Computed values

| compound | space group | case | functional | remark | calculated minimum direct band gap [eV] | observed |
|---|---|---|---|---|---|---|
| In2O3 | C2/m | (001) surface, 19.8 Å film | HSE06@PBE | - | 2.345 | bulk In2O3 (cubic bixbyite, Ia-3): band gap 2.9 eV |
| 2H-gallium phosphide(11-20) | - | film thickness 3.8 Å | HSE06@PBE | - | 2.808 | GaP (P63mc): band gap 2.19 eV (nanostructure, film, 10 K, photoluminescence excitation) |
| Pb₃O₄ (red lead) | Pbam | (100) facet, film thickness 13.6 Å | HSE06 | - | 2.614 | - |
| La3NOS2 | C2/m | (100) surface, 7.8 Å film | HSE06 | - | 2.056 | - |
| SrAg2Te2 | P-3m1 | (10-11) surface, 7.1 Å film | PBEsol | - | 1.201 | - |
| WSeTe | Pmmn | - | r2SCAN+rVV10 | - | 1.038 | - |
| Cs₂SiH₂F₄(010) | C2/m | film thickness 5.9 Å | HSE06 | - | 5.172 | - |
| Zn₂Hg₂CdS₅ | R3m | - | HSE06 | - | 1.255 | - |
| CdMgS₂(100) | P-4m2 | film thickness 14.2 Å | HSE06 | - | 3.104 | - |
| RuPS(100) | P2₁/c | film thickness 5.3 Å | r2SCAN | doubtful: the gap is so narrow that the bands may be crossed or inverted | 0.111 | - |
| In₂PAs(100) | Pmn2₁ | film thickness 4.2 Å | HSE06 | - | 2.409 | - |
| CdMgSeTe(11-20) | R3m | film thickness 11.0 Å | HSE06 | - | 2.511 | - |